Computed values

1. tetragonal Hf$_{2}$Ag [I4/mmm, no. 139]: r²SCAN ΔE$_{f}$ -0.10 eV per atom
2. trigonal Pr$_{2}$SeS$_{2}$ [P$\bar{3}$m1, no. 164]: HSE06 ΔE$_{f}$ -2.23 eV per atom
3. monoclinic BiTe$_{2}$ [C2/m, no. 12]: r2SCAN+rVV10 ΔE$_{f}$ -0.17 eV per atom
4. orthorhombic SiS [Pnma, no. 62]: r2SCAN+D4 ΔE$_{f}$ -0.13 eV per atom
5. monoclinic ordered AgTe$_{0.5}$S$_{1.5}$ [Cc, no. 9]: r²SCAN ΔE$_{f}$ -0.09 eV per atom
6. Sc4Cd3Zn [P4/mmm]: r²SCAN ΔE$_{f}$ -0.35 eV per atom
7. rhombohedral LiGdTe$_{2}$ [R$\bar{3}$m, no. 166]: r²SCAN ΔE$_{f}$ -1.51 eV per atom
8. orthorhombic Sr$_{6}$Y$_{3}$Cu$_{8}$FeO$_{22}$ [Pmm2, no. 25]: r2SCAN+U ΔE$_{f}$ -2.13 eV per atom
9. PbVO3 [P4mm]: r2SCAN+U ΔE$_{f}$ -2.06 eV per atom
10. orthorhombic Ac$_{3}$InS$_{6}$ [Cmc2$_{1}$, no. 36]: r2SCAN+rVV10 ΔE$_{f}$ -2.12 eV per atom
11. rhombohedral Sc$_{3}$TaN$_{4}$ [R$\bar{3}$m, no. 166]: r²SCAN ΔE$_{f}$ -1.96 eV per atom
12. tetragonal TcAl [P4/nmm, no. 129]: r²SCAN ΔE$_{f}$ -0.46 eV per atom
13. tetragonal Ba$_{3}$Sn$_{4}$Bi [I4/mcm, no. 140]: r2SCAN+rVV10 ΔE$_{f}$ -0.80 eV per atom
14. Mg3SeS2 [P-3m1]: r2SCAN+rVV10 ΔE$_{f}$ -1.61 eV per atom
15. monoclinic CoV$_{2}$Se$_{4}$ [C2/m, no. 12]: r²SCAN ΔE$_{f}$ -0.79 eV per atom
16. thorite (ThSiO$_{4}$): r²SCAN ΔE$_{f}$ -3.63 eV per atom; vs observed: formation enthalpy -2118 kJ/mol (by oxide melt solution calorimetry)
17. monoclinic Mg$_{2}$GaSbN$_{4}$ [Pc, no. 7]: r2SCAN+rVV10 ΔE$_{f}$ -0.63 eV per atom
18. tetragonal Mn$_{2}$ScO$_{6}$ [P4$_{2}$/mnm, no. 136]: r²SCAN ΔE$_{f}$ -2.27 eV per atom
19. orthorhombic BaHgIn [Imm2, no. 44]: r2SCAN+rVV10 ΔE$_{f}$ -0.64 eV per atom
20. chalcopyrite ZnSnP$_{2}$ [I$\bar{4}$2d, no. 122]: HSEsol ΔE$_{f}$ -0.25 eV per atom; vs observed: formation enthalpy -86.6 kJ/mol
21. monoclinic Na$_{3}$V$_{3}$O$_{8}$ [C2/c, no. 15]: r2SCAN+U ΔE$_{f}$ -2.41 eV per atom
22. orthorhombic SrTeO$_{4}$ [Pbcn, no. 60]: r2SCANh ΔE$_{f}$ -1.95 eV per atom
23. orthorhombic Zr$_{4}$N [Cmce, no. 64]: r²SCAN ΔE$_{f}$ -0.83 eV per atom
24. orthorhombic CsTm$_{2}$Cu$_{3}$Se$_{5}$ [Cmcm, no. 63]: r²SCAN ΔE$_{f}$ -1.31 eV per atom
25. theta-Ni$_{2}$Si: r²SCAN ΔE$_{f}$ -0.48 eV per atom; vs observed: Ni2Si (orthorhombic, Pnma): formation enthalpy -34.1 kcal/mol (298 K)
26. β-CrAsO$_{4}$: r2SCAN+U ΔE$_{f}$ -1.82 eV per atom; vs observed: CrAsO4 (phase not stated): formation enthalpy -1062.1 kJ/mol (298.15 K)
27. monoclinic Al$_{3}$BN$_{4}$ [Cm, no. 8]: HSE06 ΔE$_{f}$ -1.21 eV per atom
28. orthorhombic HfIrZn [Pnma, no. 62]: r²SCAN ΔE$_{f}$ -0.72 eV per atom
29. Si3P4 [I-42m]: r²SCAN ΔE$_{f}$ -0.15 eV per atom
30. triclinic Ag$_{2}$HgGeSe$_{3}$S [P1, no. 1]: r2SCANh ΔE$_{f}$ -0.30 eV per atom
31. hexagonal CaIn$_{2}$ [P6$_{3}$/mmc, no. 194]: optB86b-vdW ΔE$_{f}$ -0.49 eV per atom
32. orthorhombic YAlS$_{3}$ [Pnma, no. 62]: r²SCAN ΔE$_{f}$ -1.70 eV per atom